Calculated properties

tetragonal Ga1 Mg2 Rh4 Si1 (P4/mmm) was studied in DFT-r2SCAN, where its formation energy per atom equals -0.79 eV per atom.
Within HISS, C49 TiSi2 is found to have a density of states within about 0.2 eV of the Fermi energy of 0.184 states/eV per atom.
cubic Cu4 In1 La1 (F-43m) (+1% (001) biaxial strain) was studied in r2SCAN+D3(BJ), where its volume per atom equals 16.4 A^3/atom.
Within DFT-PBEsol, wurtzite AlAs (P6_3mc) (at p = 3 GPa) is found to have a calculated bandgap of 1.63 eV. Experiment gives AlAs (F-43m) at ambient pressure a band gap of 2.16 eV (298 K).
monoclinic Cd1 Hg1 S1 Se3 Zn2 (Cm) was studied in DFT-PBEsol (remark: without LO-TO splitting), where its highest phonon wavenumber at q = 0 (without LO–TO splitting) equals 270 1/cm.
tetragonal Cu2 Hg1 Se4 Ti1 (I-42m) was studied in DFT-HSE06, where its calculated bandgap equals 1.02 eV.
tetragonal Li1 Ti1 (P4/nmm) was studied in rMS-RPBEl, where its calculated bandgap equals 0.00 eV.
Within DFT-PBEsol, AlNO4 (I-4) is found to have a minimum optical phonon frequency ω_min at the Γ point (imaginary modes negative) of 177.4 1/cm, a κl,avg (300 K) of 7.595 W m⁻¹ K⁻¹, an in-plane (⊥ c) lattice thermal conductivity at 300 K of 8.526 W m⁻¹ K⁻¹, a κph ∥ c at 300 K of 5.732 W m⁻¹ K⁻¹ and an isotopically pure lattice thermal conductivity κ_pure at 300 K, averaged over x, y and z of 7.600 W m⁻¹ K⁻¹.
PbGe (Cm) (on the lattice of SnGe) was studied in PET-MAD-S 1.6 (machine-learned potential) (remark: without LO-TO splitting), where its highest phonon wavenumber at q = 0 (without LO–TO splitting) equals 227 1/cm.
Within DFT-PBEsol, orthorhombic As1 Bi3 Ga3 In1 (Amm2) is found to have a volume per atom of 30.8 A^3/atom.
Within SevenNet-0 (machine-learned potential), tetragonal In1 N1 Ti1 Y2 (P4/mmm) is found to have a Hill shear modulus of 41.62 GPa, a polycrystalline Young's modulus (Hill) of 109.7 GPa, a second-order elastic constant C11 of 167.7 GPa, a second-order elastic constant C12 of 42.95 GPa, a second-order elastic constant C13 of 73.78 GPa and a second-order elastic constant C33 of 202.1 GPa.
B2 CoGa (Pm-3m) was studied in SG4, where its volume per atom equals 11.5 A^3/atom. In experiments on it, the volume is 11.92 Å³/atom (diffraction).